DFT results

SevenNet-l3i5 (machine-learned potential) gives Ba3GeO5 (I4/mcm) a volume per atom of 18.1 Å³/atom.
r2SCAN gives InGaO<sub>3</sub> (R-3) (+1% equibiaxial strain in (0001)) a volume per atom of 11.3 Å³/atom. In the lab, unstrained InGaO3 (P63/mmc) shows a volume of 11.42 Å³/atom (diffraction).
PBE gives Sb<sub>2</sub>MnFeO<sub>6</sub> (R3) (remark: not the ground state) a volume per atom of 13.1 Å³/atom.
PBE predicts that wurtzite SiGe (P6<sub>3</sub>mc) has a volume per atom of 21.9 Å³/atom.
GFN1-xTB (tight binding) gives Ga<sub>5</sub>P<sub>3</sub>As<sub>2</sub> (R3m) a G<sub>H</sub> of 35.17 GPa, an E<sub>VRH</sub> of 89.14 GPa, an elastic constant C<sub>11</sub> of 116.3 GPa, an elastic constant C<sub>12</sub> of 41.08 GPa, an elastic constant C<sub>13</sub> of 33.73 GPa and an elastic constant C<sub>33</sub> of 124.8 GPa.
AM05 predicts that beta-brass (CuZn) (Pm-3m) (remark: without LO-TO splitting) has a highest phonon wavenumber at q = 0 (without LO–TO splitting) of 212 cm-1.
PBE gives Zr<sub>4</sub>Si<sub>3</sub>Ge (P2/m) a volume per atom of 18.6 Å³/atom.
HSE06@PBE gives hexagonal gallium phosphide (+2% equibiaxial strain in (10-10)) a calculated direct gap E<sub>g</sub>,dir of 2.098 eV. Experiment gives GaP (P63mc) a band gap of 2.19 eV (nanostructure, film, 10 K, photoluminescence excitation).
PBE predicts that L10 NiFe (P4/mmm) has a mean density of states in a window of roughly ±0.2 eV centred on E<sub>F</sub> of 0.638 states/eV per atom, an average Fermi velocity of 4.687 10⁵ m/s, a spin polarization near the Fermi level of -44.69 % and a largest local spin magnetic moment μ<sub>spin</sub> of 2.635 Bohr magnetons. In experiments on Fe0.5Ni0.5 (alloy, Fm-3m), the ordered moment is 2.54 μB (single crystal, for Fe, 300 K, disordered, neutron scattering).
r2SCAN predicts that CaAl<sub>2</sub>ZrO<sub>6</sub> (P4/mmm) (lattice parameters set to SrAl<sub>2</sub>ZrO<sub>6</sub> values) has a calculated VBM–CBM gap of 2.10 eV.
PET-MAD-S 1.6 (machine-learned potential) predicts that PbCdSeTe (R3m) (-0.5% biaxial strain in the (0001) plane) has a volume per atom of 28.6 Å³/atom.
Tersoff (force field) gives 4H-SiC (P63mc) (+1% uniaxial strain along [11-20]) (remark: without LO-TO splitting) a highest phonon wavenumber at q = 0 (without LO–TO splitting) of 970 cm-1. In experiments on unstrained SiC (3C (zinc blende), F-43m), the highest zone-centre phonon is 797.5 cm⁻¹ (292 K, FTIR reflectance).
rigid-ion Morse (force field) gives ZrO2 (Pca21) (-1% biaxial strain in the (001) plane) an E(ε) − E(0) of 4.502 meV atom⁻¹ and a direction-averaged in-plane stress σ<sub>ip</sub> (positive for tension) of -6.396 GPa.
PBEsol predicts that HfAuGe (I4/mmm) (lattice parameters set to HfCuGe values) has a mean density of states in a window of roughly ±0.2 eV centred on E<sub>F</sub> of 0.267 states/eV per atom.
HSE06 predicts that Al<sub>3</sub>As<sub>2</sub>Sb (P3m1) (+1.5% equibiaxial strain in (10-10)) has a calculated direct gap E<sub>g</sub>,dir of 1.278 eV.
LDA gives YScInN<sub>3</sub> (C2/m) (C2/m chemical order, 57% hetero-pairs) (remark: doubtful: it includes the strain energy of another functional's geometry) an energy relative to the C2/m ordering with 71% unlike pairs of -14.20 meV atom⁻¹.
EAM (force field) gives TaW (Cmmm) (uniaxial [010] strain of +1%) a volume per atom of 16.8 Å³/atom.
PBE gives potassium hexafluorotitanate (K<sub>2</sub>TiF<sub>6</sub>) (P-3m1) (+3% shear deformation between [11-20] and [1-100]) (remark: doubtful) a directional harmonic mean hole mass ⟨1/m<sub>h</sub>*⟩⁻¹ of 6.737 mₑ.
PBEsol predicts that K<sub>3</sub>NaTe<sub>2</sub>O<sub>6</sub> (P-3) (-2.4% equibiaxial strain in (0001)) has a strain perpendicular to the (0001) plane of 0.734 %.
PET-OMAD-S (machine-learned potential) predicts that MgCdZn<sub>2</sub>S<sub>4</sub> (P3m1) has a softest optical mode frequency at q = 0 (negative if unstable) of 41.90 cm-1.
PBE gives Ba<sub>2</sub>ZrTiO<sub>6</sub> (P4/mmm) (+1.5% equibiaxial strain in (001)) an electron effective mass m* of 0.65 mₑ.
PBEsol gives Mn<sub>3</sub>Sn (P6<sub>3</sub>/mmc) (ferromagnetic order) a volume per atom of 13.3 Å³/atom.
mBJ predicts that Pb<sub>2</sub>Zn<sub>2</sub>TeSe<sub>3</sub> (Fmm2) (remark: doubtful) has an electron effective mass m* of 0.37 mₑ.
optB88-vdW predicts that hexagonal boron nitride (uniaxial [0001] strain of +1%) (remark: doubtful) has a directional harmonic mean hole mass ⟨1/m<sub>h</sub>*⟩⁻¹ of 0.987 mₑ.
GW (G₀W₀@PBE) gives Ga<sub>4</sub>TeSe<sub>3</sub> (P3m1) (+1% equibiaxial strain in (0001)) a calculated direct gap E<sub>g</sub>,dir of 0.875 eV.
PET-OMat-S (machine-learned potential) gives Pt<sub>2</sub>Cu<sub>3</sub> (R-3m) (+1% equibiaxial strain in (11-20)) a volume per atom of 13.8 Å³/atom.
HSE06@PBE gives cubic SnHfO<sub>3</sub> a calculated direct gap E<sub>g</sub>,dir of 2.759 eV.
PBE gives RuSi (F-43m) an E<sub>form</sub> of 0.29 eV atom⁻¹. In the lab, RuSi (phase not stated) shows a formation enthalpy of -67 kJ/mol (298 K).
PBE predicts that ScGe2NbO8 (I-4) (+2% uniaxial strain along [001]) has a calculated direct gap E<sub>g</sub>,dir of 3.074 eV.
PBEsol gives GaB<sub>3</sub>SbAs<sub>3</sub> (R3m) a volume per atom of 16.8 Å³/atom.
PET-OMAD-S (machine-learned potential) predicts that NbSiC2 (P3m1) (P3m1 order with 12% unlike pairs) has a ΔE relative to the P63mc configuration of -117.6 meV atom⁻¹.
PBEsol predicts that Ga<sub>5</sub>P<sub>2</sub>As<sub>3</sub> (Imm2) has an E<sub>form</sub> of -0.35 eV atom⁻¹.